Calculated properties

| Crystal | Space group | System | Theory | Incompressibility [GPa] | lab value |
|---|---|---|---|---|---|
| zinc-blende SiGe | - | - | PBEsol | 81 | - |
| In5P2As3 | R3m | - | SevenNet-0 (machine-learned potential) | 47 | - |
| B1 HfN | - | - | LDA | 310 | bulk modulus 260 GPa |
| wurtzite ZnTe | - | - | PBEsol | 50 | ZnTe (cubic ZnS type, F-43m): bulk modulus 51 GPa (mean cation polyhedral modulus, equals crystal's by symmetry) |
| Ti3InN4 | Pm-3m, cubic | in the Hf3InN4 lattice | PBE | 108 | - |
| BAl2As2Sb | P3m1 | - | PET-OMat-S (machine-learned potential) | 66 | - |
| Mg2FeRhNi4C2 | I4/mmm, tetragonal | - | PET-OMat-S (machine-learned potential) | 177 | - |
| wurtzite ZnSe | P63mc | - | MACE-MPA-0+D3(BJ) (machine-learned potential) | 67 | ZnSe (F-43m): bulk modulus 61.8 GPa |
| ZnO | F-43m, cubic | - | PW91 | 129 | ZnO (P63mc): bulk modulus 143 GPa |
| NaCdSb | P4/nmm, tetragonal | - | PET-OMAD-S (machine-learned potential) | 29 | - |
| CdSiMoO6 | P312, trigonal | - | vdW-DF-C09 | 149 | - |
| Mg2ZrTiO6 | P4/mmm, tetragonal | - | PBEsol | 179 | - |